Calculated properties

compound & space group & functional & result & measured \\
\hline
NbO2Br & Ama2, #40 & r²SCAN+D4 & magnetic moment 0.0 μB per atom & - \\
Ac2GeCl2 & P-3m1 & r²SCAN+rVV10 & density 6.32 g/cm³; energy above competing phases -22 meV/atom; cohesive energy 4.89 eV/atom & - \\
rhombohedral Sb2Se3 & R-3m & r²SCAN+rVV10 & volume 27 Å³ per atom & Sb2Se3 (Pnma): volume = 27.09 Å³/atom (diffraction) \\
austenitic GaFeNi2 & - & r2SCAN meta-GGA & volume 12 Å³ per atom & - \\